HSE06 run on orthorhombic ordered K0.5Na0.5C in Pnma, #62 finished: calculated widest band gap in the vicinity of the Fermi level = 5.490 eV, calculated gap between the highest occupied and lowest unoccupied levels = 5.490 eV
DD-r2SCANH run on AgAlO2 in P63/mmc finished: calculated widest band gap in the vicinity of the Fermi level = 3.384 eV, calculated gap between the highest occupied and lowest unoccupied levels = 3.384 eV [measured: AgAlO2 (Pna21): optical gap = 2.8 eV (give or take 0.1, at an unstated temperature, by diffuse reflectance, on a powder)]